PBEsol+U gives the (001) surface of VAlF5 (space group Immm) (3.8 Å film) a net spin moment of 0.43 μB/atom.
DFT-PBEsol gives the (110) facet of intermetallic Mn₅Fe₂Ni₃ (space group P4/mmm, #123) (8.1 Å film) (remark: doubtful) a net spin moment of 1.64 μB/atom.
Experiment gives PtFe3 (Pm-3m) a saturation moment per atom of 2.15 μB. DFT-PBEsol gives L12-ordered PtFe₃ a net spin moment of 1.97 μB/atom.
DFT-r2SCAN gives the (101) facet of intermetallic Hf₄CoAg (space group P4/mmm, #123) (9.1 Å film) a net spin moment of 0.09 μB/atom.
PBEsol+SOC gives SrCuMnTe3 (space group P21/m) a net spin moment of 0.69 μB/atom.
DFT-HSE06 gives the (11-20) facet of niobium chromium aluminum carbide (Nb₃CrAl₂C₂) (space group P3m1, #156) (6.1 Å film) a net spin moment of 0.26 μB/atom.
DFT-r2SCAN gives the (010) surface of Ir2MnTe6 (space group C2/m) (4.0 Å film) a net spin moment of 0.41 μB/atom.
DFT-r2SCAN gives the (110) facet of intermetallic RhCo₃ (space group P4/mmm, #123) (5.4 Å film) a net spin moment of 1.71 μB/atom.
DFT-PBEsol predicts that the (010) facet of zinc vanadium oxide (ZnVO₃) (space group Cmcm, #63) (15.2 Å film) has a net spin moment of 0.20 μB/atom.
HSEsol gives a film with its surfaces parallel to the (100) planes of intermetallic Pt₄Ni₅ (about 8 Å thick ({110} on the underlying cubic axes), with Cu for the outermost Ni) (remark: doubtful: the cells may be in different spin or electronic states, so their differences needn't come from the stated change) a net spin moment of 0.44 μB/atom.
DFT-r2SCAN predicts that intermetallic RuIr₂Co₂ (space group R-3m, #166) has a net spin moment of 0.96 μB/atom.
DFT-r2SCAN predicts that a film with its surfaces parallel to the (11-20) planes of intermetallic TiCoAl₂ (about 8 Å thick (on the ordered crystal's own axes)) (remark: doubtful: the run may have ended in a false, metastable or unconverged electronic or spin state) has a net spin moment of 0.48 μB/atom.
HISS gives the (10-11) surface of Ni4Zn (space group R-3m) (4.3 Å film) (remark: doubtful: the cells may be in different spin or electronic states, so their differences needn't come from the stated change) a net spin moment of 0.73 μB/atom.
DFT-PBEsol gives the (100) surface of FeCoPtNi (space group I-4m2) (3.7 Å film) a net spin moment of 1.52 μB/atom.
DFT (LDA) gives the (10-10) facet of intermetallic Fe₅Sn (space group P-3m1, #164) (7.1 Å film) a net spin moment of 2.04 μB/atom.
TASK predicts that the (100) facet of intermetallic FePtCu (space group Imm2, #44) (6.7 Å film) has a net spin moment of 1.17 μB/atom.
DFT (LDA) predicts that a (100) film of Mn3Ga2Al2 (about 8 Å thick (on the ordered crystal's own axes), with Tl for the outermost Al) has a net spin moment of 1.24 μB/atom.
DFT-PBEsol predicts that the (110) facet of intermetallic FeCo₄Al₃ (space group P4/mmm, #123) (4.0 Å film) has a net spin moment of 0.74 μB/atom.
DFT-PBEsol gives the (11-20) facet of intermetallic RuCo₂Ag (space group P3m1, #156) (7.9 Å film) a net spin moment of 0.87 μB/atom.
DFT-PBEsol gives the (100) facet of intermetallic MnFe₃Ni (space group I4mm, #107) (9.7 Å film) a net spin moment of 1.93 μB/atom.
DFT-HSE06 predicts that calcium cobalt nickel oxide (Ca₂CoNiO₂) (space group I-42m, #121) has a net spin moment of 0.17 μB/atom.
DFT-PBEsol predicts that Cs2RbMnO4 (space group Imm2) has a net spin moment of 0.25 μB/atom.
DFT-HSE06 predicts that the (10-10) facet of intermetallic Sc₂FeCo₃ (space group P6₃/mmc, #194) (4.2 Å film) has a net spin moment of 1.12 μB/atom.
DFT-r2SCAN gives HfTiZr4Ga4 (space group P4/m) a net spin moment of 0.37 μB/atom.